Calculated properties

* Pd2InSb (P-6m2), Ga substituting for In, 1 in 8: r2SCAN a-axis length 4.085 angstrom, c lattice constant 5.541 angstrom, mean distance between the dopant and its 6 nearest neighbours 2.626 angstrom, per-atom volume change ΔV/V0 -1.021 %
* PdCu2In (No. 123), neutral V_In center, 32-atom cell, from the pure elements: HSE06 (remark: doubtful: it includes the strain energy of another functional's geometry) formation energy E_f 1.55 eV
* ordered InGaTe1.5S1.5 (No. 8): r2SCAN lowest photon energy hν with α ≥ 10 μm⁻¹ 1.994 eV, reflectivity R(λ = 589 nm) 31.57 %, optical constant n at 589 nm 3.463, optical constant k at λ = 589 nm 0.570, optical constant n at 193 nm 1.785
* ordered Al0.25Ga0.75O (No. 5): HSE06 energy relative to the composition-weighted average of GaO and AlO in their Immm forms -26.09 meV atom⁻¹
* brownmillerite Ba2In2O5, Ge_In center (6-fold site), 1 in 8: MGGAC theoretical widest gap in the density of states around EF 1.586 eV, theoretical HOMO-LUMO energy gap ΔEHL 0.000 eV [experiment: Ba2In2O5 (Ima2): optical gap 2.94 eV (at an unstated temperature, by diffuse reflectance spectroscopy, on a polycrystal)]
* BaIn4Ga3 (No. 123), neutral V_In center, 32-atom cell, from the pure elements: PBEsol (remark: doubtful) formation energy E_f 0.61 eV
* Ti2FePtSb2(110) (No. 122), 4.3 Å film: HSE06 specific surface energy 1.57 J/m²
* ordered Zr2PtPdAl0.5Ga1.5 (No. 44): SG4 (remark: doubtful: it includes the strain energy of another functional's geometry) formation energy from the elements -0.87 eV/atom